Calculated properties

LiCa2Mn2P3 (Cmcm) by HSE06 => computed VBM–CBM gap 1.5 eV
BaMo2O2(P2O7)2 (P2_1/c) by r2SCAN+U => computed VBM–CBM gap 2.8 eV
CsAgI2 (Cmc2_1) by HSE06 => computed VBM–CBM gap 3.5 eV
ScSbS3 (P2_1/m) by HSE06+D3 => computed VBM–CBM gap 1.1 eV
Lu2ZrO5 (P-1) by r2SCAN => computed VBM–CBM gap 4.2 eV
CuNb2Br2F12 (P-1) by HSE06 => computed VBM–CBM gap 2.8 eV
Ag2ZrTiN2S2 (Pm) by r2SCANh => computed VBM–CBM gap 1.7 eV
Ba6Ca3SiSb2N2 (P-3m1) by r2SCAN+rVV10 => computed VBM–CBM gap 0.0 eV
LaBiFe2O6 (Pmc2_1) by HSE06 => computed VBM–CBM gap 3.6 eV [measured: LaBiFe2O6 (orthorhombic perovskite, Pnma): band gap 2.17 eV (ceramic, UV-Vis-NIR diffuse reflectance)]
CuIn2AsSe2 (I-4m2) by HSE06 with spin-orbit coupling => computed VBM–CBM gap 0.4 eV
AuGaTiS4 (P6_3mc) by r2SCAN+rVV10 => computed VBM–CBM gap 0.0 eV
NiFe2O4 (C2/m) by r2SCAN+U => computed VBM–CBM gap 1.6 eV
Zr2Cr3Si5 (P4/mnc) by r2SCAN => computed VBM–CBM gap 0.0 eV
BaMn2BiAs (I4mm) by r2SCAN => computed VBM–CBM gap 0.5 eV
Ca2AlF7 (Pnma) by HSE06 => computed VBM–CBM gap 9.6 eV
HfTi2O5 (P63/mmc) by r2SCAN+U => computed VBM–CBM gap 1.1 eV
Y2Cr2S5 (Pnma) by r2SCAN+rVV10 => computed VBM–CBM gap 0.0 eV
Cu2MoTe5 (P-1) by r2SCAN+rVV10 => computed VBM–CBM gap 0.0 eV
Nb5Co3 (P4/mmm) by r2SCAN => computed VBM–CBM gap 0.0 eV
CaTh2Sc (Pmmn) by r2SCAN => computed VBM–CBM gap 0.0 eV
LaOs3O9 (P-3c1) by HSE06 => computed VBM–CBM gap 1.9 eV
Ga3Ge2 (Cmce) by r2SCAN => computed VBM–CBM gap 0.0 eV
Zn3FeO4 (Pca21) by r2SCAN+U => computed VBM–CBM gap 0.2 eV
orthoferrite YbFeO3 (Pnma) by HSE06 => computed VBM–CBM gap 3.6 eV [measured: optical gap 2.1 eV (orthorhombic)]